Simulation summary

We ran LDA on a sheet of Li2PtBr6 (P-31m) (2 layers) and found that its computed minimum direct band gap is 1.842 eV.

We ran MGGAC on the Au2GeSb (001) surface (Pmmn, orthorhombic) (slab thickness = 14.8 Å) (remark: doubtful) and found that its WF is 4.95 eV.

When the Y2PtSi (001) surface (P2_1/m, monoclinic) (slab thickness = 21.9 Å) is calculated with PET-OMAD-S (machine-learned potential), the surface formation energy is 1.27 J/m2.

When ordered Nb2W0.5Mo2.5 (P4/mmm, tetragonal) is calculated with r2SCAN, the unit-cell parameter a is 3.205 angstrom, the c lattice constant is 16.07 angstrom, the ρ_calc is 10.41 g/cc, the average nearest-neighbor distance ⟨d_NN⟩ is 2.770 angstrom and the separation of the closest pair of atoms is 2.748 angstrom.

We ran PBEsol on cobalt substituting for palladium (Co_Pd) (12-fold site) in Pd5ZnSe (P4/mmm, tetragonal) (1-in-20 replacement) and found that its unit-cell parameter a is 3.925 angstrom, its c lattice constant is 6.889 angstrom, its average distance from the dopant site to its 12 nearest neighbors is 2.702 angstrom and its per-atom volume change ΔV/V_0 is -0.501 %.

When the MgYCuP2 (11-20) surface (P3m1, trigonal) (slab thickness = 8.0 Å) is calculated with r2SCAN, the CBM depth below vacuum is 3.03 eV.

We ran SOGGA on neutral antisite gallium on the bromine sublattice (Ga_Br) (site 1 of 2) in AgGaBr2I2 (P1, triclinic) (30-atom supercell, referenced to the pure elements) (remark: doubtful: it includes the strain energy of another functional's geometry) and found that its E_f is 2.50 eV.

When In substituting for Zn in UNi4Zn (F-43m) (1 in 4) is calculated with MS-PBEl (remark: doubtful: it includes the strain energy of another functional's geometry), the substitution energy E_sub is 0.34 eV.

We ran r2SCAN+rVV10 on the (0001) surface of MgNi2Cu3 (R-3m) (18.8 Å film) (remark: doubtful) and found that its D(E) averaged from about 0.2 eV below to about 0.2 eV above E_F is 0.663 states/eV per atom.

When neutral antisite gallium on the barium sublattice (Ga_Ba) in Ba2Pt4Ga3Sb (C222, orthorhombic) (30-atom supercell) is calculated with r2SCAN, the D(E) averaged from about 0.4 eV below to about 0.4 eV above E_F is 0.425 states/eV per atom.

When Sc4RhPd2Au (R-3m) is calculated with r2SCAN, the unit-cell parameter a is 4.659 angstrom and the c lattice constant is 22.92 angstrom.

When a neutral Al-on-Ti antisite in Mg2Ti3AlS8 (R-3m) (28-atom cell, from the pure elements) is calculated with MACE-MPA-0 (machine-learned potential), the E_f is 0.64 eV.

We ran r2SCAN on a neutral O vacancy (site 12 of 12) in MoO3 (P1) (32-atom cell, Mo-rich) (remark: doubtful: it includes the strain energy of another functional's geometry) and found that its E_f is 0.08 eV.

When a two-dimensional (2D) nanosheet of ZrSnS4 (P2_1/m, monoclinic) (1 ML) is calculated with HISS, the E_vac − E_VBM is 7.66 eV.

We ran PBEsol on a neutral indium vacancy defect (Vac_In) in Fe3In (P6_3/mmc, hexagonal) (supercell size: 24 atoms, chemical potential limit: In-rich) and found that its E_f is 2.82 eV.

When lithium substituting for palladium (Li_Pd) (site 2 of 2) in WPd3 (I4/mmm, tetragonal) (x_Li = 6.67%) is calculated with r2SCAN, the D(E) averaged from about 0.4 eV below to about 0.4 eV above E_F is 0.620 states/eV per atom.

We ran vdW-DF-cx on Pd5Al3 (Pbam, orthorhombic) and found that its D(E) averaged from about 0.4 eV below to about 0.4 eV above E_F is 0.332 states/eV per atom.

When a (10-10) thin film of Be3N2 (thickness ~7 Å, Mg replacing the outermost Be atoms) is calculated with r2SCAN, the E_vac − E_VBM is 3.37 eV.

When tungsten substituting for titanium (W_Ti) in α2-Ti3Al (1-in-18 replacement) is calculated with HSE06, the computed energy gap between occupied and unoccupied states is 0.000 eV.

We ran r2SCAN on the CuMoO4-III (100) surface (slab thickness = 9.3 Å) (remark: not the ground state) and found that its largest local magnetic moment (spin contribution) is 0.596 μB.

When the ScBiO3 (001) surface (P2_1/c, monoclinic) (slab thickness = 11.3 Å) is calculated with HSE06, the computed minimum direct band gap is 4.208 eV.

We ran PBEsol on Zr2VMnGe2 (P-4m2, tetragonal) (remark: doubtful) and found that its D(E) averaged from about 0.2 eV below to about 0.2 eV above E_F is 0.556 states/eV per atom, its degree of spin polarisation around E_F is 13.30 %, its Voigt–Reuss–Hill shear modulus is 73.11 GPa, its VRH Young's modulus is 188.5 GPa, its c11 is 203.7 GPa and its c12 is 150.4 GPa.

When Ta substituting for Ti (site 2 of 2) in CaTi3Bi4 (Fmmm) (1 in 12) is calculated with r2SCAN+D3(BJ), the substitution energy E_sub is 0.99 eV.

When a sheet of Zr2S3Se (Pmn21) (2 layers) is calculated with HSEsol (remark: doubtful), the E_vac − E_VBM is 6.71 eV. In the lab, ZrS1.5Se0.5 (alloy, P-3m1) shows an ionisation energy of 6.74 eV ((001) face, photoemission threshold).

When the AlAsO4 (100) surface (Cmmm, orthorhombic) (slab thickness = 6.0 Å) is calculated with vdW-DF-cx, the computed minimum direct band gap is 0.227 eV.

When ordered Cs0.5Rb0.5Na2As (Pmm2, orthorhombic) is calculated with HSE06, the cell volume per atom is 33.0 Å3/atom.

We ran WC on a (0001) film of Fe2Co3 (about 8 Å thick ({111} on the underlying cubic axes), with Pd for the outermost Co) and found that its D(E) averaged from about 0.2 eV below to about 0.2 eV above E_F is 0.795 states/eV per atom, its degree of spin polarisation around E_F is -73.19 % and its largest local magnetic moment (spin contribution) is 2.832 μB.

When Ge substituting for Al (site 2 of 2) in AgCu15Al4 (P4/mmm) (25% Ge) is calculated with HSE06, the D(E) averaged from about 0.4 eV below to about 0.4 eV above E_F is 0.230 states/eV per atom.

We ran r2SCAN on Hf4Co7Si6 (Im-3m) and found that its unit-cell parameter a is 7.634 angstrom.

When a two-dimensional (2D) nanosheet of PdBr3 (C2/m, monoclinic) (3 monolayers) is calculated with HSE06+D3(BJ), the computed E_gap is 0.00 eV.

We ran HSE06 on Au3Ag6In2 (C2/m) and found that its computed E_gap is 0.00 eV.

We ran PBEsol on the (110) surface of Au2GaSn2 (Cmc21) (8.1 Å film) and found that its surface formation energy is 0.58 J/m2.